| formula | space group | system | theory | remark | result | experiment |
|---|---|---|---|---|---|---|
| Mo2Ta2S7Se | Cm | - | rev-vdW-DF2 | - | formation energy from the elements -1.07 eV per atom | - |
| RbHgTlCl6 | P312 | neutral Li interstitial, 27-atom cell | r2SCAN+D3(BJ)-ATM | doubtful: the moment doesn't fit the electron count, so bands are partly filled on this k-mesh | total spin magnetic moment of the cell 0.750 μB; maximum site-projected spin moment 0.082 μB | - |
| ordered In4.5Ga0.5Sn | P4/mmm | - | r2SCAN | - | unit cell dimension a 4.932 Å; lattice parameter c 12.76 Å | - |
| TaNi4Al5 | P4/mmm | (110) surface, 8.0 Å film | SCAN+rVV10 | doubtful: it includes the strain energy of another functional's geometry | surface energy per unit area 2.21 J m⁻² | - |
| RhNiF6 | P312 | - | HISS | - | total magnetic moment per atom 0.38 μ_B/atom | - |
| cerium gallate(100) surface | Pnma | film thickness 8.2 Å | PBEsol | - | mean nearest-neighbour distance 2.040 Å; distance between the top and bottom atomic planes of the slab 7.329 Å; shortest interatomic distance d_min 1.916 Å | - |
| Sn5Ge7 | P-4m2 | P substitutional on Ge (site 4 of 4), 1 out of 14 | r2SCAN | - | density of electronic states g(E) within roughly 0.4 eV on either side of the Fermi level 0.185 states/eV per atom | - |
| B6As5Sb | Pm | Ga substitutional on B (site 6 of 6), 1 out of 24 | r2SCAN | - | substitution energy 0.53 eV | - |
| Co4FeMn5(110) surface | P4/mmm | film thickness 4.0 Å | PBEsol | doubtful | density of electronic states g(E) within roughly 0.2 eV on either side of the Fermi level 1.504 states/eV per atom; degree of spin polarisation around EF 36.49 %; maximum site-projected spin moment 2.925 μB | - |
| TaHf2TiSe8 | P2/m | Te substitutional on Se (site 2 of 4), 1 out of 16 | SevenNet-l3i5 (machine-learned potential) | doubtful: it includes the strain energy of another functional's geometry | substitution energy 0.56 eV | - |
| Bi4RhLa2 | P-4m2 | Si substitutional on Bi (site 2 of 3), 1 out of 16 | r2SCAN | - | unit cell dimension a 4.614 Å; lattice parameter c 9.949 Å; average nearest-neighbor distance at the 8-coordinate dopant site 3.293 Å; relative change in mean atomic volume -1.339 % | - |
| Ti3MoCo2 | Cmmm | - | PBEsol | - | V/N 13.5 Å3/atom | - |
| CrWTa4 | P4/mmm | - | SevenNet-l3i5 (machine-learned potential) | - | shear modulus (VRH average) 36.76 GPa; E_VRH 104.3 GPa; elastic tensor component C11 276.2 GPa; elastic tensor component C12 183.2 GPa; elastic tensor component C13 185.9 GPa; elastic tensor component C33 265.8 GPa | - |
| HfWCr4 | F-43m | - | BLYP | - | density of electronic states g(E) within roughly 0.4 eV on either side of the Fermi level 1.111 states/eV per atom | - |
| cubic calcium metasilicate perovskite | - | Sb substitutional on Ca, 1 out of 8 | PBEsol | - | total spin magnetic moment of the cell 0.926 μB; maximum site-projected spin moment 0.388 μB | - |
| AgInTeSe | I212121 | - | r2SCAN | - | V/N 31.0 Å3/atom | - |
| Fe2Nd2O3Se2(100) surface | I4/mmm | film thickness 3.9 Å | PET-OMat-S (machine-learned potential) | - | surface energy per unit area 0.67 J m⁻² | - |
| Ca2N2S | C2/c | - | TM | - | calculated band-gap energy 0.00 eV | - |
| antifluorite magnesium silicide | - | - | PBEsol | - | V/N 21.1 Å3/atom | volume = 21.34 Å³/atom (diffraction) |
| AuNb5 | P-1 | - | HSE06 | - | calculated band-gap energy 0.00 eV | - |
| AuRb2Cl | R-3m | - | PET-MAD-S 1.6 (machine-learned potential) | - | shear modulus (VRH average) 7.24 GPa; E_VRH 18.34 GPa; elastic tensor component C11 21.79 GPa; elastic tensor component C12 6.06 GPa; elastic tensor component C13 10.64 GPa; elastic tensor component C33 19.81 GPa | - |
| Ge4SeTe2S | Cm | - | rVV10 | - | V/N 26.8 Å3/atom | - |
| Pd6SrSb4 | P-6m2 | neutral Pd-on-Sb antisite defect (9-fold site), 33-atom supercell, referenced to the pure elements | PBEsol | - | ΔEf 2.09 eV | - |
| AlGa2As3 | C2 | Si substitutional on As (site 2 of 3), 1 out of 24 | r2SCAN | - | unit cell dimension a 12.68 Å; unit-cell parameter b 5.678 Å; lattice parameter c 8.000 Å; average nearest-neighbor distance at the 4-coordinate dopant site 2.395 Å; relative change in mean atomic volume -0.054 % | - |